Computed values

Calculations on the (110) surface of Li-Cr-Ru compound LiCrRu2 (space group Fm-3m) (4.1 Å thick layer) with DFT (PBE) (remark: doubtful) yield a work function of 4.21 eV. Calculations on neutral C_{i} in MgAl3B8 (magnesium aluminum boride) (space group Pmmm) (48-atom supercell, elemental reference states) with r2SCAN meta-GGA yield an E_f of 3.42 eV. With LDA (VWN), we obtain for a cubic SnTe(001) slab (12.6 Å thick layer) a computed Eg (direct) of 0.361 eV. Experiment gives bulk SnTe (Fm-3m) a band gap of 0.3 eV (0 K). With r²SCAN+rVV10, we obtain for Ge_{Sn} in Fe-Sn compound Fe3Sn (space group P6_3/mmc) (on 1 of 6 sublattice sites) an electronic density of states near the Fermi level (within about 0.4 eV) of 0.516 states/eV per atom, a spin polarization around the Fermi energy of -24.75 %, a net magnetic moment of the simulation cell (spin only) of 45.05 μB and a largest single-site spin moment (m_max) of 2.617 μB. With DFT (PBE), we obtain for the (010) surface of CoB4 (cobalt boride) (space group Pnnm) (8.0 Å thick layer) (remark: doubtful: it includes the strain energy of another functional's geometry) a specific surface energy of 3.28 J m-2. With DFT (PBE), we obtain for a SnPb4S4Se(100) slab (space group I4mm) (8.5 Å thick layer) a computed band-gap energy of 1.23 eV. Calculations on TiNi3ZnSiO8 (space group R3m) with DFT (PBEsol) yield a heat of formation of -1.72 eV atom⁻¹. With LDA+U, we obtain for B20 CoSi a computed energy separation between the highest filled and lowest empty states of 0.000 eV. With r2SCAN meta-GGA, we obtain for Ge substituting for C in Hf4CN3 (space group Pm-3m) (1 in 4) an electronic density of states near the Fermi level (within about 0.4 eV) of 0.284 states/eV per atom. Calculations on neutral In_{Sc} (site 1 of 2) in ordered ScIn0.5Ga0.5O3 (space group R3) (40-atom supercell, elemental reference states) with MACE-MPA-0 (machine-learned potential) yield an E_f of 4.89 eV. With DFT (PBE), we obtain for a CrB-type NbB(001) slab (space group Cmcm) (7.9 Å thick layer) a specific surface energy of 3.22 J m-2. With HSE06@PBE, we obtain for the (11-20) surface of TlYS2 (space group R-3m) (4.0 Å film) an E_vac − E_CBM of 2.66 eV. Calculations on GaAl3In2Sb2As4 (space group C2) with r2SCAN meta-GGA yield a heat of formation of -0.38 eV atom⁻¹. Calculations on a B20 SnRh(001) slab (7.7 Å thick layer) with optB88-vdW yield an electronic density of states near the Fermi level (within about 0.2 eV) of 0.617 states/eV per atom. Calculations on SrCl2 (space group Pnnm) with HSE06@PBE yield a computed Eg (direct) of 6.731 eV. Experiment gives SrCl2 (Fm-3m) a band gap of 7.5 eV (Cl K and L2). Calculations on a neutral Ge vacancy (next to 4 Ge) in SiGe (space group I-4m2) (30-atom cell, Si-rich) with SCAN (remark: doubtful: it includes the strain energy of another functional's geometry) yield an E_f of 3.11 eV. Calculations on the (010) surface of beta-Ga2Se3 (space group Cc) (17.5 Å film) with HSE06@PBE yield an E_vac − E_CBM of 3.76 eV. Calculations on rucklidgeite (Bi2PbTe4) with DFT (PBE) (remark: doubtful: it includes the strain energy of another functional's geometry) yield a heat of formation of -0.30 eV atom⁻¹. In experiments on it, the formation enthalpy is -150 kJ/mol. Calculations on ordered Cd0.5Zn0.5Te (space group Pmn2_1) with RPBE (remark: doubtful: it includes the strain energy of another functional's geometry) yield a heat of formation of -0.47 eV atom⁻¹. With DFT (PBE), we obtain for corundum-type In2O3 (space group R-3c) a cell parameter a of 5.581 Å and a c of 14.77 Å. Experiment gives it a = 5.487, c = 14.51 Å (α, corundum). With GFN1-xTB (tight binding), we obtain for SnSi4Ge2C3 (space group Imm2) (remark: doubtful: so small a gap may close between the k-points) a computed band-gap energy of 0.04 eV. Calculations on Ni2TlS2 (nickel thallium sulfide) (space group I4/mmm) with MACE-MPA-0 (machine-learned potential) yield a mean atomic volume of 18.2 Å3/atom. Measurements on it find a volume of 18.36 Å³/atom (diffraction). With rigid-ion Morse (force field), we obtain for the (0001) surface of akimotoite (MgSiO3) (space group R-3) (9.2 Å film) a specific surface energy of 1.51 J m-2. Calculations on bcc Mo with DFT (PBEsol) yield a cell parameter a of 3.130 Å, a density of 10.39 g/cm³, a mean nearest-neighbor separation of 2.710 Å and a closest atom–atom distance of 2.710 Å. Experiment gives it a = 3.14 Å (bcc, 298 K) and a density of 10.2 g/cm³ (bc cubic, 293 K). Calculations on δ-SnAu (space group P6_3/mmc) with r2SCAN meta-GGA yield an electronic density of states near the Fermi level (within about 0.4 eV) of 0.325 states/eV per atom. With DFT (PBEsol), we obtain for ordered W0.5Mo0.5Si2 (space group Cmme) a heat of formation of -0.53 eV atom⁻¹. With DFT (PBE), we obtain for the (0001) surface of K3P (potassium phosphide) (space group P6_3/mmc) (15.2 Å thick layer) a mean nearest-neighbor separation of 3.351 Å, a film thickness t from the outermost nuclear positions of 13.64 Å and a closest atom–atom distance of 3.313 Å. With DFT (PBEsol), we obtain for Al_{Si} in FeSi-type RuSi (on 1 of 16 sublattice sites) an energy of substitution of 0.26 eV. Calculations on YLuO3 (yttrium lutetium oxide) (space group R3c) with MACE-MPA-0+D3(BJ) (machine-learned potential) yield a Hill-averaged shear modulus GH of 70.85 GPa, an E_Hill of 183.7 GPa, a highest Γ-point phonon frequency of the simulation cell of 601.0 1/cm, a formation energy referenced to the R-3c phases of Y2O3 and Lu2O3 of -2.510 meV per atom, a Hill-averaged Poisson ratio of 0.296 and an aggregate compressional wave velocity VP of 5.742 km s⁻¹. Calculations on a neutral In vacancy in In2GaAl3As6 (space group C2/m) (36-atom cell) with PBE+D4 yield an electronic density of states near the Fermi level (within about 0.4 eV) of 0.369 states/eV per atom. Calculations on the (110) surface of AlSb (space group F-43m) (13.2 Å film) with DFT (PBEsol) yield an ionisation energy of 4.88 eV. Experiment gives it an ionisation energy of 5.22 eV ((110) face). Calculations on neutral V_{N} in wurtzite AlN (supercell of 36 atoms, under aluminum-rich conditions) with SevenNet-0+D3(BJ) (machine-learned potential) yield an E_f of 2.98 eV.